Computed values

formula; space group; case; theory; result; observed
InSbSeTe2; -; freestanding sheet; PBE; "lattice parameter along the a axis 4.253 Å; nearest-neighbor distance averaged over all atoms 2.924 Å; height difference Δz between the highest and lowest atoms 6.963 Å; d_min(Se–first shell) 2.842 Å; largest Se–ligand distance in the first coordination shell 2.842 Å"; -
AlIn5N6; R3, #146; -; r2SCAN; "lattice parameter along the a axis 6.013 Å; cell parameter along the c axis 16.80 Å; calculated density 6.487 g/cm^3; nearest-neighbor distance averaged over all atoms 2.043 Å"; -
SnGe2SeTe2; P3m1; -; PBEsol; "lattice parameter along the a axis 4.176 Å; cell parameter along the c axis 10.43 Å; calculated density 6.302 g/cm^3; nearest-neighbor distance averaged over all atoms 2.851 Å"; -
chalcopyrite copper indium diselenide; -; -; PBE; "lattice parameter along the a axis 5.869 Å; cell parameter along the c axis 11.81 Å; calculated density 5.492 g/cm^3; nearest-neighbor distance averaged over all atoms 2.500 Å; d_min(Cu–first shell) 2.449 Å; largest Cu–ligand distance in the first coordination shell 2.449 Å"; a = 5.8, c = 11.5 Å (chalcopyrite), density = 5.77 g/cm³ (chalcopyrite)
θ-Al2Cu; I4/mcm; -; PBEsol; "lattice parameter along the a axis 6.005 Å; cell parameter along the c axis 4.841 Å; calculated density 4.470 g/cm^3; nearest-neighbor distance averaged over all atoms 2.515 Å; d_min(Al–first shell) 2.563 Å; largest Al–ligand distance in the first coordination shell 3.195 Å"; a = 6.066, c = 4.874 Å (θ (tetragonal)), density = 4.35 g/cm³
CrAsP4; Pna2_1, #33; -; PBE; "lattice parameter along the a axis 9.980 Å; unit cell dimension b 5.692 Å; cell parameter along the c axis 6.874 Å"; -
α-quartz SiO2; P3221; at 20 GPa; PBE; "lattice parameter along the a axis 4.463 Å; cell parameter along the c axis 5.177 Å; calculated density 3.352 g/cm^3; nearest-neighbor distance averaged over all atoms 1.606 Å; d_min(O–first shell) 1.606 Å; largest O–ligand distance in the first coordination shell 1.620 Å"; "SiO2 (P3221) at ambient pressure: a = 4.913, c = 5.405 Å (diffraction); SiO2 (β-quartz (low-temperature, trigonal), P3121) at ambient pressure: density = 2.65 g/cm³ (298 K)"
TiAl2BaO6; P2_1/m, #11; -; PBEsol; "lattice parameter along the a axis 5.269 Å; unit cell dimension b 9.661 Å; cell parameter along the c axis 5.271 Å; calculated density 4.150 g/cm^3; nearest-neighbor distance averaged over all atoms 1.858 Å; conventional unit cell angle β 91.64 degrees"; -
α-LiAlO2; R-3m; -0.75% biaxial strain in the (0001) plane; PBEsol; "lattice parameter along the a axis 2.782 Å; cell parameter along the c axis 14.21 Å; calculated density 3.446 g/cm^3; nearest-neighbor distance averaged over all atoms 1.953 Å; d_min(O–first shell) 1.907 Å; largest O–ligand distance in the first coordination shell 2.093 Å"; "unstrained LiAlO2 (α, NaHF2 type, R-3m): a = 2.801, c = 14.214 Å; unstrained LiAlO2 (α, R-3m): density = 3.401 g/cm³"
SnGeSi5C5; Cm, #8; biaxially strained by -1% in the (001) plane; r2SCAN; "lattice parameter along the a axis 16.54 Å; unit cell dimension b 2.940 Å; cell parameter along the c axis 10.18 Å; calculated density 3.277 g/cm^3; nearest-neighbor distance averaged over all atoms 1.852 Å; d_min(Si–first shell) 1.737 Å"; -
HgInAsS3; Cc, #9; biaxially strained by -0.75% in the (001) plane; PBE; "lattice parameter along the a axis 7.003 Å; unit cell dimension b 11.64 Å; cell parameter along the c axis 8.289 Å; calculated density 5.091 g/cm^3; nearest-neighbor distance averaged over all atoms 2.427 Å; d_min(As–first shell) 2.269 Å"; -
CaCu5-type Pt5Nd; -; -; PBE; "lattice parameter along the a axis 5.415 Å; cell parameter along the c axis 4.432 Å; calculated density 16.52 g/cm^3; nearest-neighbor distance averaged over all atoms 2.779 Å; d_min(Nd–first shell) 3.126 Å; largest Nd–ligand distance in the first coordination shell 3.499 Å"; a = 5.35, c = 4.39 Å (quoted from Pearson's handbooks)
Ga2In2S3Se; Pm, #6; -; PBE; "lattice parameter along the a axis 4.993 Å; unit cell dimension b 3.880 Å; cell parameter along the c axis 10.27 Å; calculated density 4.543 g/cm^3; nearest-neighbor distance averaged over all atoms 2.471 Å; conventional unit cell angle β 90.73 degrees"; -
Bi2AsS3; P-3m1; at 1 GPa; LDA; "lattice parameter along the a axis 4.254 Å; cell parameter along the c axis 8.223 Å; calculated density 7.588 g/cm^3; nearest-neighbor distance averaged over all atoms 2.788 Å; mean distance between the arsenic site and the 6 closest atoms 2.736 Å"; -
monoclinic zirconia; -; biaxially strained by +1% in the (001) plane; PBEsol; "lattice parameter along the a axis 5.179 Å; unit cell dimension b 5.265 Å; cell parameter along the c axis 5.253 Å; calculated density 5.802 g/cm^3; nearest-neighbor distance averaged over all atoms 2.099 Å; d_min(O–first shell) 2.068 Å"; "ZrO2 (monoclinic (baddeleyite), P21/c): a = 5.145, b = 5.208 Å (on the paper's own axes); unstrained ZrO2 (monoclinic, P21/c): density = 5.89 g/cm³ (298 K)"
Sn2Cu3Ni3; Pm, #6; 10 GPa; PBEsol; "lattice parameter along the a axis 4.507 Å; unit cell dimension b 4.188 Å; cell parameter along the c axis 5.229 Å; calculated density 10.16 g/cm^3; nearest-neighbor distance averaged over all atoms 2.521 Å; d_min(Sn–first shell) 2.575 Å"; -